First-principles data

When Cu2ZrTe3 (60-1) [C2/m] is calculated with r2SCAN, the surface energy γ is 0.25 J m-2. When KHoO2 [R-3m] is calculated with DD-RSH-CAM (remark: 4f levels left out), the computed DD-RSH-CAM band gap is 7.34 eV. We ran HSE06 on Mg14HgZnO16 [P4/mmm] and found that its volume per atom is 9.7 Å³ per atom. When AgMgGaTe3 [Cm] is calculated with r2SCAN+rVV10, the formation energy is -0.51 eV per atom. When Ag2SnCl6 [R-3] is calculated with r2SCAN, the ion-clamped dielectric constant (r²SCAN) is 3.63. When Fe8Al3 [R-3m] is calculated with PBEsol, the site magnetic moment (max.) is 2.33 Bohr magnetons, the saturation magnetisation μ_0M_s is 0.00 T, the Fermi-level spin polarization magnitude is 0.00 % and the energy gain of the FM state over the most stable alternative spin configuration is -4 meV per magnetic atom. We ran r2SCAN on NbMn2 [P6_3/mmc] (without spin polarization) and found that its G-modulus is 64.2 GPa and its modulus of elasticity in tension is 178 GPa. We ran r2SCAN+rVV10 on Co3Ga2Ge2 (011) [Immm] and found that its workfunction is 4.73 eV. When LiNiNbO4 [P4_322] is calculated with r2SCAN+U, the G-modulus is 53 GPa and the modulus of elasticity in tension is 138 GPa. We ran HSE06 on TiMoN2 [Pmmn] and found that its volume per atom is 9.5 Å³ per atom. When AlSiSe3 [P-31m] is calculated with r2SCAN, the calculated density is 4.05 g/cm3, the energy above the convex hull of competing phases is 15 meV atom⁻¹ and the atomisation energy per atom is 3.89 eV per atom. When ferrous oxide [C2/c] is calculated with r2SCAN+U, the site magnetic moment (max.) is 3.39 Bohr magnetons, the saturation magnetisation μ_0M_s is 0.00 T and the energy gain of the FM state over the most stable alternative spin configuration is -54 meV per magnetic atom. Measurements on FeO (Fm-3m) find an ordered moment of 4.03 μB (for Fe, for the composition Fe₀.₉₉O, at 8 K, by neutron diffraction, on a powder). We ran PBEsol on CaAg6Si2 [P4/mmm] and found that its formation energy is -0.18 eV per atom. When Ca3PbSe4 [Pmmm] (gap: HSE06, wavelength: 589, thickness: 500) is calculated with r2SCAN with independent particles and HSE06's gap, the spread in the absorption edge across light polarizations is 0.58 eV, the absorption coefficient at 589 nm is 0.00 per μm, the photovoltaic efficiency limit for an absorber thickness of 500 nm is 10.2 % and the electronic contribution to the relative permittivity at the independent-particle level is 6.81. We ran r2SCAN on Y3GaO (010) [Cmcm] and found that its surface energy γ is 1.04 J m-2. When a neutral Pt monovacancy (V_Pt) in ErPt2Si2 [P4/nmm] is calculated with r2SCAN (remark: 4f moments left out), the net moment change per monovacancy (ΔM_vac) is 0.00 Bohr magnetons.